Simulation summary

- Zn2STe in P3m1: PET-OMat-S (machine-learned potential) volume 24.8 Å³ per atom
- InScZnO4 in R3m: GGA-PBEsol volume 12.5 Å³ per atom
- CsAsF6 in R-3: GGA-PBEsol volume 17.1 Å³ per atom
- rock salt PbS: PET-MAD-S 1.6 (machine-learned potential) volume 26.8 Å³ per atom [lab value: volume = 25.91 Å³/atom (150 K, diffraction)]
- Nb2CN in P4/mmm: r2SCAN meta-GGA volume 11.0 Å³ per atom
- Ge2CO2 in I-4m2: SevenNet-0+D3(BJ) (machine-learned potential) volume 11.9 Å³ per atom
- Sn2PbBaO6 in I-42m: PET-OMat-S (machine-learned potential) volume 14.4 Å³ per atom
- Cd4CsP3 in R-3m: r²SCAN+D3(BJ)-ATM volume 25.9 Å³ per atom
- V2CO in R-3m: DFT-LDA volume 8.8 Å³ per atom
- PtZrSe4 in P2/m: PET-MAD-S 1.6+D3(BJ) (machine-learned potential) volume 23.3 Å³ per atom
- ZnMgO2 in Pm: BLYP volume 12.6 Å³ per atom
- Cd5PbSe3S2Te in Cm: PET-OMat-S+D3(BJ) (machine-learned potential) volume 29.9 Å³ per atom
- Na2GeS3 in Cmc21: GGA-PBE volume 25.8 Å³ per atom
- GaB3P4 in P-43m: r2SCAN meta-GGA volume 13.8 Å³ per atom
- TiW2Ta2C5 in I4/mmm: PET-MAD-S 1.6 (machine-learned potential) volume 10.6 Å³ per atom
- SnSi2 in Cm: GGA-PBEsol volume 24.4 Å³ per atom